Simulation summary

| Formula | Space group | Case | Theory | Remark | Result | experiment |
|---|---|---|---|---|---|---|
| RbIrTe2 | P-3m1 | - | PBEsol+SOC | - | calculated band gap 0.5 eV | - |
| VMo5 | Cmmm | - | PBEsol+DMFT | - | maximum dynamically screened moment of a d shell in the paramagnetic state 0.135 μ_B; largest instantaneous d-shell moment m_inst 1.826 μ_B; effective mass enhancement 1.130 | - |
| Bi2 Ge1 Te4 | No. 160 | - | LDA | - | bulk modulus B 35 GPa | - |
| InAlZn2 | P4/mmm | - | PET-OMAD-S (machine-learned potential) | without LO-TO splitting | highest-frequency Γ mode without LO–TO splitting 229 cm-1 | - |
| As3 P1 Te6 | No. 6 | - | BEEF-vdW | without LO-TO splitting | highest-frequency Γ mode without LO–TO splitting 275 cm-1 | - |
| Co1 In2 Sc3 | No. 123 | under biaxial strain of -2.4% in the (110) plane | r2SCAN | - | mean atomic volume 19 Å³/atom | - |
| monoclinic Ba2BiSbO6 | - | - | r²SCAN+D3(BJ)-ATM+SOC | - | mean atomic volume 16 Å³/atom | volume = 15.54 Å³/atom (diffraction) |
| SrLa2HfO6 | R-3 | - | r2SCAN | - | D_calc 6.701 g/cm^3; mean nearest-neighbour distance 2.184 Å; cell parameter a 6.130 Å; mean distance between the hafnium site and the 6 closest atoms 2.094 Å | - |
| Bi1 Ca2 Mg1 N1 | No. 123 | - | MS1 | - | mean atomic volume 22 Å³/atom | - |
| GaAl3As4 | P3m1 | - | r2SCAN | - | formation energy from the elements -0.6 eV per atom | - |
| B1 Cu2 In1 Se4 | No. 82 | - | PBEsol | - | bulk modulus B 77 GPa | - |
| NbMoN | P31m | - | r2SCAN | - | ab-plane electron-phonon resistivity at 300 K 83.95 uOhm cm; c-axis resistivity due to electron-phonon scattering at 300 K 56.27 uOhm cm; electron-phonon coupling strength λ 0.766; mean free path of electrons at 300 K 2.257 nm | - |
| Zr2TiS5Se | Cm | - | rVV10 | - | directionally averaged hole effective mass (harmonic mean) 0.631 m_0 | - |
| Ga1 Mg2 Si1 | No. 38 | - | r2SCAN | - | electron-phonon coupling strength λ 0.215; mean free path of electrons at 300 K 24.74 nm | - |
| Au1 Cu1 Sb4 | No. 43 | - | SevenNet-0 (machine-learned potential) | doubtful: it relaxed to a cell whose proportions differ from the given one's by over 8% | formation energy from the elements 0.0 eV per atom | - |
| C2 Ge2 Hf3 Ti1 | No. 156 | - | PET-OMat-S (machine-learned potential) | - | VRH shear modulus G 94.23 GPa; Hill-averaged Young's modulus 233.5 GPa; C11 264.1 GPa; C12 101.0 GPa; C13 88.80 GPa; C33 257.8 GPa | - |
| Cd1 Ge1 O4 Sn1 | No. 26 | - | MACE-MPA-0 (machine-learned potential) | doubtful: it relaxed to a cell whose proportions differ from the given one's by over 8% | bulk modulus B 78 GPa | - |
| Cd1 Ni6 Ta1 | No. 123 | - | HSE06 | - | mean atomic volume 12 Å³/atom | - |
| Ti2Co | I4/mmm | at 2 GPa | PBEsol | without LO-TO splitting | highest-frequency Γ mode without LO–TO splitting 339 cm-1 | - |
| Cu1 Ni1 W2 | No. 123 | - | r2SCAN | - | N(E) within ~0.2 eV of E_F 0.964 states/eV per atom; average Fermi velocity 3.380 10⁵ m/s; direction-averaged Drude plasma frequency 5.795 eV; basal-plane Drude plasma energy ħω_p 6.250 eV; c-axis unscreened plasma energy 4.757 eV; mean ρ_0 × λ over crystal directions 7.913 10⁻¹⁶ Ω m² | - |
| Al3 Ga1 S2 Te4 | No. 1 | - | DD-RSH-CAM | - | calculated band gap 3.1 eV | - |
| Au1 K1 | No. 225 | - | r2SCAN | without LO-TO splitting | highest-frequency Γ mode without LO–TO splitting 101 cm-1 | - |
| Ag1 In1 S1 Te1 | No. 24 | - | N12 | - | formation energy from the elements -0.3 eV per atom | - |
| Al3 In1 O10 Si2 | No. 34 | - | PBEsol | without LO-TO splitting | highest-frequency Γ mode without LO–TO splitting 1020 cm-1 | - |
| CdHg4SSe4 | Imm2 | - | HSE06 | - | calculated band gap 0.3 eV | - |
| SrZn3O4 | Pm-3m | - | vdW-DF-C09 | - | lowest Γ-point phonon frequency excluding acoustic modes (imaginary reported as negative) -200.8 cm-1 | - |
| CCl2F2 | Fdd2 | at 1.5 GPa | r²SCAN+D3(BJ)-ATM | - | calculated lowest direct band-gap energy E_dir 5.969 eV | - |
| Ba3 Zn1 | No. 123 | - | r²SCAN+SOC | - | N(E) within ~0.4 eV of E_F 1.162 states/eV per atom | - |
| Ge1 Ti1 V1 | No. 129 | - | r2SCAN | - | N(E) within ~0.2 eV of E_F 0.527 states/eV per atom; direction-averaged Drude plasma frequency 3.836 eV; basal-plane Drude plasma energy ħω_p 4.252 eV; c-axis unscreened plasma energy 2.825 eV; mean ρ_0 × λ over crystal directions 13.60 10⁻¹⁶ Ω m²; product of resistivity and electron mean free path in the ab plane 11.65 10⁻¹⁶ Ω m² | - |
| MgBeSe2 | P-4m2 | - | r2SCAN | - | elastic Debye temperature θ_D 334.4 K | - |
| K1 Sc1 Se2 | No. 166 | - | LAK | - | calculated lowest direct band-gap energy E_dir 2.554 eV | - |
| A15 Ti3Au | - | - | MS2 | doubtful: it includes the strain energy of another functional's geometry | formation energy from the elements -0.4 eV per atom | - |